{"compound": "Ge8SSe3Te4", "space_group": "Pm", "system": "uniaxial [010] strain of +0.8%", "method": "DFT-LDA", "theoretical band gap [eV]": 0.35}
{"compound": "Al3V3N8", "space_group": "P-6", "system": "on the lattice of Ga3V3N8", "method": "DFT (PBE)", "remark": "doubtful: so small a gap may close between the k-points", "theoretical band gap [eV]": 0.04}
{"compound": "Ti2SrBaO6", "space_group": "P4mm", "system": "biaxially strained by +3% in the (001) plane", "method": "PBE0", "theoretical band gap [eV]": 3.86, "experiment": "Ba0.5Sr0.5TiO3 (alloy, Pm-3m): optical gap = 3.2 eV (film, spin-coated at 8000 rpm on Si(100), annealed 850 C, reflectance Tauc plot)"}
{"compound": "Janus SnSSe", "method": "rVV10", "theoretical band gap [eV]": 0.54, "experiment": "SnSSe (alloy, P-3m1): band gap = 1.59 eV (nanostructure, diffuse reflectance)"}